indium phosphide (Pa-3, No. 205), constrained to the InAs lattice by DFT-PBEsol (remark: without LO-TO splitting) → highest phonon wavenumber at q = 0 (without LO–TO splitting) 280 1/cm; vs expt.: unstrained InP (zinc blende, F-43m): highest zone-centre phonon = 302 cm⁻¹ (confocal micro-Raman)
Ga2CO (P3m1, No. 156) by optB88-vdW → heat of formation -0.6 eV atom⁻¹
calcium peroxide (I4/mmm, No. 139) by DFT-PBEsol → effective mass of electrons 1.37 m_e
Ga2SeS, 2D sheet by DFT (r2SCAN) → calculated band gap 2.1 eV
O2-LiCoO2 (P63mc) by LDA+U → relative energy vs. the R-3m polymorph 19.30 meV per atom
Ni3Sb2PBr (C2, No. 5) by MACE-MPA-0 (machine-learned potential) → heat of formation -0.2 eV atom⁻¹
RuFe3Sn4 (R3) by PET-OMat-S (machine-learned potential) → Hill shear modulus 38.75 GPa, E_VRH 100.3 GPa, elastic modulus C11 144.5 GPa, elastic modulus C12 80.26 GPa, elastic modulus C13 32.56 GPa, elastic modulus C33 152.6 GPa
SrCaSb4O12 (P-31m, No. 162) by DFT (r2SCAN) → effective mass of electrons 0.42 m_e